Formula; Space group; System; Method; Result; lab value
magnesium ruthenium oxide Mg3RuO5; P2_1/m, #11; -; r2SCAN; "D_calc 4.77 g/cm^3; decomposition energy ΔE_d (compound minus competing phases) 43 meV atom⁻¹; cohesive energy E_c 5.18 eV/atom; density of states at the Fermi level 0.15 per eV per atom"; -
magnesium beryllium selenide MgBeSe2; Pmn2_1, #31; -; r2SCAN+rVV10; "D_calc 4.19 g/cm^3; decomposition energy ΔE_d (compound minus competing phases) 38 meV atom⁻¹; cohesive energy E_c 3.95 eV/atom"; -
Ni2Si3P; Pn-3m, #224; -; r2SCAN; "D_calc 4.86 g/cm^3; decomposition energy ΔE_d (compound minus competing phases) 152 meV atom⁻¹; cohesive energy E_c 4.68 eV/atom; density of states at the Fermi level 0.34 per eV per atom"; -
ordered LaSb0.8P0.2; I4/m, #87; -; r2SCAN+rVV10; "D_calc 6.04 g/cm^3; decomposition energy ΔE_d (compound minus competing phases) 31 meV atom⁻¹; cohesive energy E_c 5.14 eV/atom; density of states at the Fermi level 0.07 per eV per atom"; -
yttrium manganese phosphide Y2Mn3P4; C2/m, #12; -; r2SCAN+rVV10; "D_calc 4.53 g/cm^3; decomposition energy ΔE_d (compound minus competing phases) 104 meV atom⁻¹; cohesive energy E_c 4.76 eV/atom; density of states at the Fermi level 0.24 per eV per atom"; -
ScOBr; P2_13, #198; -; r2SCAN+D4; "D_calc 4.79 g/cm^3; decomposition energy ΔE_d (compound minus competing phases) 211 meV atom⁻¹"; -
vanadium molybdenum oxide V2MoO7; P-1, #2; -; r2SCAN+U+rVV10; "D_calc 3.75 g/cm^3; decomposition energy ΔE_d (compound minus competing phases) 35 meV atom⁻¹"; -
manganese palladium sulfide Mn2Pd3S6; Pmma, #51; -; r2SCAN; "D_calc 4.40 g/cm^3; decomposition energy ΔE_d (compound minus competing phases) 51 meV atom⁻¹; cohesive energy E_c 3.94 eV/atom; density of states at the Fermi level 0.18 per eV per atom"; -
zirconium vanadium oxide Zr3VO; Pm-3m, #221; -; r2SCAN; "D_calc 6.41 g/cm^3; decomposition energy ΔE_d (compound minus competing phases) 161 meV atom⁻¹; cohesive energy E_c 5.97 eV/atom; density of states at the Fermi level 0.57 per eV per atom"; -
Sc2ZrCoPd8; P4/mmm; -; r2SCAN; "D_calc 9.69 g/cm^3; decomposition energy ΔE_d (compound minus competing phases) 38 meV atom⁻¹; cohesive energy E_c 5.05 eV/atom; density of states at the Fermi level 0.27 per eV per atom"; -
Mn2Fe2AlB4; Immm; -; PBEsol; "D_calc 6.33 g/cm^3; decomposition energy ΔE_d (compound minus competing phases) 8 meV atom⁻¹; density of states at the Fermi level 0.48 per eV per atom"; -
yttrium iron ruthenium carbide Y2FeRuC2; Pmmm, #47; -; r2SCAN; "D_calc 6.13 g/cm^3; decomposition energy ΔE_d (compound minus competing phases) 86 meV atom⁻¹; cohesive energy E_c 6.02 eV/atom; density of states at the Fermi level 0.49 per eV per atom"; -
NbSbSe4; C2/c, #15; -; r2SCAN+rVV10; "D_calc 5.72 g/cm^3; decomposition energy ΔE_d (compound minus competing phases) 44 meV atom⁻¹; cohesive energy E_c 3.99 eV/atom"; -
intermetallic Ti2CrSn4; P-1, #2; -; r2SCAN; "D_calc 6.90 g/cm^3; decomposition energy ΔE_d (compound minus competing phases) 69 meV atom⁻¹; density of states at the Fermi level 0.56 per eV per atom"; -
PtO7N2; P2_1/m, #11; -; r2SCAN+rVV10; "D_calc 4.70 g/cm^3; decomposition energy ΔE_d (compound minus competing phases) 55 meV atom⁻¹; cohesive energy E_c 3.86 eV/atom"; -
niobium silicide Nb5Si3; I4/mcm, #140; -; r2SCAN; "D_calc 7.07 g/cm^3; decomposition energy ΔE_d (compound minus competing phases) -61 meV atom⁻¹; cohesive energy E_c 6.51 eV/atom; density of states at the Fermi level 0.37 per eV per atom"; density = 7.13 g/cm³ (α, X-ray)
intermetallic MgTa; Pm-3m, #221; -; r2SCAN; "D_calc 9.30 g/cm^3; decomposition energy ΔE_d (compound minus competing phases) 686 meV atom⁻¹; cohesive energy E_c 4.15 eV/atom; density of states at the Fermi level 0.85 per eV per atom"; -
Sc2Ti3Co3Pd12; R-3m; -; r2SCAN; "D_calc 9.58 g/cm^3; cohesive energy E_c 4.89 eV/atom; density of states at the Fermi level 0.28 per eV per atom"; -
FeGaB; Cmcm; -; r2SCAN; "D_calc 6.67 g/cm^3; decomposition energy ΔE_d (compound minus competing phases) 49 meV atom⁻¹; cohesive energy E_c 4.69 eV/atom; density of states at the Fermi level 0.43 per eV per atom"; -
bismuth aluminum oxide BiAlO3; P2_12_12_1, #19; no spin; r2SCAN; "D_calc 6.28 g/cm^3; cohesive energy E_c 5.04 eV/atom"; BiAlO3 (perovskite, R3c): density = 8.201 g/cm³ (from unit-cell volume)
copper beryllium gallium selenide CuBe2GaSe4; I-4, #82; -; r2SCAN; "D_calc 5.02 g/cm^3; decomposition energy ΔE_d (compound minus competing phases) 18 meV atom⁻¹; cohesive energy E_c 3.79 eV/atom"; -
Zr2GeN4; Fd-3m, #227; -; r2SCAN; "D_calc 5.93 g/cm^3; decomposition energy ΔE_d (compound minus competing phases) 175 meV atom⁻¹; cohesive energy E_c 6.00 eV/atom; density of states at the Fermi level 0.12 per eV per atom"; -
tin ruthenium selenide Sn2RuSe6; C2/m, #12; -; r2SCAN+rVV10; "D_calc 6.16 g/cm^3; decomposition energy ΔE_d (compound minus competing phases) 59 meV atom⁻¹; cohesive energy E_c 3.74 eV/atom; density of states at the Fermi level 0.06 per eV per atom"; -
manganese iron fluoride Mn4Fe4F25; P1, #1; -; r2SCAN+U; "D_calc 3.51 g/cm^3; decomposition energy ΔE_d (compound minus competing phases) 70 meV atom⁻¹"; -
intermetallic Ir2Au3; P2/m, #10; -; r2SCAN; "D_calc 20.02 g/cm^3; decomposition energy ΔE_d (compound minus competing phases) 40 meV atom⁻¹; cohesive energy E_c 4.86 eV/atom; density of states at the Fermi level 0.52 per eV per atom"; -
lanthanum oxide La2O3; Pbcn, #60; -; r2SCAN; "D_calc 6.27 g/cm^3; decomposition energy ΔE_d (compound minus competing phases) 56 meV atom⁻¹; cohesive energy E_c 6.90 eV/atom"; La2O3 (P-3m1): density = 6.51 g/cm³ (theoretical full density), cohesive energy = 7.03 eV per atom (with the zero-point motion left in, extrapolated to 0 K, from enthalpies of formation and atomisation)
silver niobium oxide AgNbO4; P-1, #2; -; r2SCAN; "D_calc 4.99 g/cm^3; decomposition energy ΔE_d (compound minus competing phases) 84 meV atom⁻¹; cohesive energy E_c 5.11 eV/atom"; -
yttrium bismuth oxide Y3BiO6; P1, #1; -; r2SCAN+rVV10; "D_calc 6.17 g/cm^3; decomposition energy ΔE_d (compound minus competing phases) 38 meV atom⁻¹; cohesive energy E_c 6.52 eV/atom"; -
manganese titanium telluride MnTiTe2; P-3m1, #164; -; r2SCAN+rVV10; "D_calc 6.04 g/cm^3; decomposition energy ΔE_d (compound minus competing phases) 263 meV atom⁻¹; cohesive energy E_c 3.78 eV/atom; density of states at the Fermi level 0.54 per eV per atom"; -
IrIBr2; C2/m, #12; no spin; r2SCAN+rVV10; "D_calc 7.02 g/cm^3; cohesive energy E_c 3.33 eV/atom"; -
calcium scandium aluminum antimonide Ca3ScAlSb4; P-43n, #218; -; r2SCAN; "D_calc 4.27 g/cm^3; decomposition energy ΔE_d (compound minus competing phases) 65 meV atom⁻¹; cohesive energy E_c 3.65 eV/atom"; -
LiGeSe; P-3m1, #164; -; r2SCAN+rVV10; "D_calc 3.97 g/cm^3; decomposition energy ΔE_d (compound minus competing phases) 72 meV atom⁻¹; cohesive energy E_c 3.54 eV/atom; density of states at the Fermi level 0.02 per eV per atom"; -